Calculated properties

MACE-MPA-0 (machine-learned potential) gives tetragonal LaNbO4 a volume per atom of 14.5 Å³/atom. In experiments on LaNbO4 (C2/c), the volume is 13.85 Å³/atom (diffraction).
PET-MAD-S 1.6 (machine-learned potential) gives Mo2C in P-3m1 a volume per atom of 12.6 Å³/atom.
DFT-r2SCAN predicts that TiCrTa2O8 in Imm2 has a volume per atom of 11.1 Å³/atom.
bond-order (force field) gives zinc-blende CdTe a volume per atom of 34.1 Å³/atom. Measurements on CdTe (F-43m) find a volume of 34.01 Å³/atom (diffraction).
DFT-PBEsol predicts that WP in I41md has a volume per atom of 14.3 Å³/atom. Measurements on WP (Pnma) find a volume of 14.39 Å³/atom (diffraction).
r2SCAN+D3(BJ) predicts that δ-GaSe in P63mc has a volume per atom of 24.5 Å³/atom. Experiment gives it a volume of 24.41 Å³/atom (diffraction).
PET-OMat-S (machine-learned potential) gives LiNiO2 in C2/m a volume per atom of 8.6 Å³/atom.
PET-OMat-S (machine-learned potential) predicts that AlIn2BN4 in Cm has a volume per atom of 11.8 Å³/atom.
MACE-MPA-0 (machine-learned potential) predicts that BNbO4 in I41/amd has a volume per atom of 9.2 Å³/atom. Experiment gives it a volume of 8.81 Å³/atom (diffraction).
DFT-PBE gives BaSrRuSnO6 in I-4 a volume per atom of 13.7 Å³/atom.
DFT-PBEsol predicts that Sr2GaTaO6 in I4/m has a volume per atom of 12.2 Å³/atom. Experimentally, it has a volume of 12.27 Å³/atom (298 K, diffraction).
DFT (LDA) predicts that LiAlPI in R3m has a volume per atom of 24.7 Å³/atom.
SevenNet-0 (machine-learned potential) gives Al5P2As3 in R3m a volume per atom of 22.4 Å³/atom.
DFT-PBEsol gives NaLiMg2F6 in Amm2 a volume per atom of 10.5 Å³/atom.
DFT-PBE predicts that Ti2CO6 in C222 has a volume per atom of 15.4 Å³/atom.
PET-OMAD-S (machine-learned potential) gives alpha-SnS a volume per atom of 23.2 Å³/atom. Experiment gives it a volume of 24.31 Å³/atom (diffraction).
DFT-PBEsol gives HfTiGeSiO8 in Pm a volume per atom of 10.0 Å³/atom.
DFT-PBEsol gives TiGeSi in F222 a volume per atom of 14.7 Å³/atom.
EAM (force field) predicts that B2 MoW in Pm-3m has a volume per atom of 15.9 Å³/atom.
PET-OMAD-S (machine-learned potential) predicts that GaAlO3 in R3c has a volume per atom of 9.1 Å³/atom.
WC gives chalcopyrite CuInS2 in I-42d a volume per atom of 21.2 Å³/atom. Experiment gives it a volume of 21.22 Å³/atom (diffraction).
PET-OMat-S (machine-learned potential) predicts that La2NiO4 in Fmmm has a volume per atom of 14.7 Å³/atom. In experiments on La2NiO4 (Cmce), the volume is 13.39 Å³/atom (diffraction).
PBE+D3(BJ) gives MgO in Pm-3n a volume per atom of 14.5 Å³/atom. In the lab, MgO (Fm-3m) shows a volume of 9.33 Å³/atom (298 K, diffraction).
DFT (LDA) gives Si2GeC in P-4m2 a volume per atom of 14.5 Å³/atom.
DFT-r2SCAN predicts that Ta7NbC2N2 in Pm has a volume per atom of 13.6 Å³/atom.
PET-OMat-S (machine-learned potential) gives TaV in Pm-3m a volume per atom of 15.9 Å³/atom.
PET-MAD-S 1.6 (machine-learned potential) gives MgZn2-type ZrRe2 a volume per atom of 17.5 Å³/atom.
DFT-PBEsol predicts that HfTaSi in Ima2 has a volume per atom of 16.9 Å³/atom.
Stillinger-Weber (force field) predicts that CdZnSeTe in P3m1 has a volume per atom of 27.8 Å³/atom.
rSCAN predicts that Al2AsP in P4/mmm has a volume per atom of 17.1 Å³/atom.
PBE+D3(BJ) predicts that HfSn2Se6 in C2/m has a volume per atom of 25.3 Å³/atom.
MACE-MPA-0 (machine-learned potential) gives Nb4V2C3 in C2/m a volume per atom of 13.2 Å³/atom.